{"formula": "orthorhombic heptachromium tricarbide", "xc": "SCAN", "remark": "in its own antiferromagnetic order", "net moment [μB per atom]": 0.00}
{"formula": "cubic aluminum arsenide", "xc": "PBE", "isotropic shear modulus [GPa]": 40.0, "isotropic Young's modulus [GPa]": 100, "isotropic Poisson's ratio": 0.252, "elastic constant C11 [GPa]": 104, "elastic constant C12 [GPa]": 48.9, "elastic constant C13 [GPa]": 48.9, "measured": "shear modulus 44 GPa, Young's modulus 116 GPa, Poisson's ratio 0.27, C11 119.9 GPa (zincblende), C12 57.5 GPa (zincblende)"}
{"formula": "AgTe2Tl", "sg": "I-4m2", "xc": "r2SCAN+rVV10", "lattice constant a [Å]": 3.516, "lattice constant c [Å]": 18.803, "measured": "a = 3.92, c = 15.22 Å (298 K)"}
{"formula": "mercury telluride", "sg": "F-43m", "xc": "HSE06+D3", "volume [Å³ per atom]": 33.5, "measured": "volume 33.85 Å³/atom (diffraction)"}
{"formula": "fct iron platinum", "xc": "HSEsol", "lattice constant a [Å]": 2.723, "lattice constant c [Å]": 3.708, "measured": "a = 2.719, c = 3.722 Å (ordered FePt, small tetragonal cell)"}
{"formula": "mullite-type Bi2Ga4O9", "xc": "r2SCAN0", "volume [Å³ per atom]": 12.8, "measured": "volume 12.65 Å³/atom (293 K, diffraction)"}
{"formula": "PbFeO(BO3)", "sg": "Pnma", "xc": "PBEsol", "spin moment of Fe [μB]": 3.35}
{"formula": "Ba3NiO9Sb2", "sg": "P63mc", "case": "on the r2SCAN+D3 structure", "xc": "PBEsol+U", "remark": "on the structure from r²SCAN+D3", "electronic permittivity": 4.77}
{"formula": "potassium sulfide", "sg": "Fm-3m", "xc": "vdW-DF-cx", "volume [Å³ per atom]": 33.4, "measured": "volume 33.65 Å³/atom (diffraction)"}
{"formula": "livingstonite (HgS8Sb4)", "xc": "PBEsol", "calculated least direct gap [eV]": 1.18}
{"formula": "pyrite-type ruthenium dioxide", "xc": "vdW-DF2", "isotropic shear modulus [GPa]": 133, "isotropic Young's modulus [GPa]": 337, "isotropic Poisson's ratio": 0.266, "elastic constant C11 [GPa]": 403, "elastic constant C12 [GPa]": 157, "elastic constant C13 [GPa]": 157}
{"formula": "InRbS2", "sg": "C2/c", "xc": "HSEsol", "calculated band gap [eV]": 3.23}